Calculated properties

crystal	space group	case	theory	remark	result	experimental value
KNiPS4	P42/mnm	+1% equibiaxial strain in (001)	PBEsol	-	strain energy per atom 0.825 meV atom⁻¹; average in-plane normal stress (+ tensile, − compressive) 0.580 GPa	-
GeSi5Sn2	P3m1	+1% uniaxial deformation along [11-20]	r2SCAN	-	average transverse strain -0.208 %	-
O3PbTe	P21/m	-	HSE06@PBE	-	theoretical direct gap E_g,dir 3.466 eV	-
NbSi4Ta5Zr2	Cmm2	-	r2SCAN	-	theoretical band gap 0.0 eV	-
NbAg	P4/mmm	-3% biaxial strain in the (001) plane	PBEsol	-	perpendicular strain ε_⊥ along the (001) normal 3.242 %	-
Sn2Ge2SeTe3	Pm	-	rev-vdW-DF2	-	formation energy from the elements -0.2 eV per atom	-
FLi	Fm-3m	-	SCAN	-	atomic volume 8 Å³ per atom	volume 8.17 Å³/atom (diffraction)
As2Te3	-	ultrathin sheet, +1.5% uniaxial strain along the shortest lattice vector	PBEsol	-	lattice parameter along the a axis 4.033 Å; unit-cell edge length b 9.892 Å; nearest-neighbor distance averaged over all atoms 2.716 Å; height difference Δz between the highest and lowest atoms 5.981 Å; distance from arsenic to the closest atom in its first coordination shell 2.635 Å; maximum first-shell As–neighbour separation r_max 2.929 Å	-
ScGaN2	C2	-	PBE	-	calculated density 5.542 g/cc; nearest-neighbor distance averaged over all atoms 2.142 Å; lattice parameter along the a axis 5.433 Å; unit-cell edge length b 9.265 Å; c lattice constant 5.432 Å; conventional-cell β 110.2 degrees	-
SSn4Te3	Pm	-	SevenNet-l3i5 (machine-learned potential)	-	atomic volume 31 Å³ per atom	-
Al8S3Se5	Pm	+2.4% equibiaxial strain in (001)	PET-OMat-S+D3(BJ) (machine-learned potential)	-	strain energy per atom 9.408 meV atom⁻¹; average in-plane normal stress (+ tensile, − compressive) 2.577 GPa	-
cubic LaO3Ti	-	at a pressure of 3 GPa	PBEsol	-	density of electronic states g(E) within roughly 0.2 eV on either side of the Fermi level 0.381 states/eV per atom	-
Bi2SrV	I4/mmm	-	PBEsol	-	compression modulus 40 GPa	-
Ti2WMoAl12	P4/mmm	-	PBEsol	-	density of electronic states g(E) within roughly 0.4 eV on either side of the Fermi level 0.355 states/eV per atom	-
B3InN4	P-43m	-	vdW-DF-cx	-	compression modulus 268 GPa	-
In3GaSe3S	-	sheet, +2.4% biaxial strain in its plane	vdW-DF2	doubtful	ionization potential (IP) 5.9 eV	-